First-principles data

Measurements on Na2GeO3 (Cmc21) find a volume of 13.78 Å³/atom (diffraction). We ran PBEsol on Na2GeO3 [P31] and found that its volume is 14.1 Å³ per atom.
We ran r²SCAN on the (100) surface of LuHf2Pt3Sn2Bi [Imm2] and found that its surface energy is 1.63 J/m².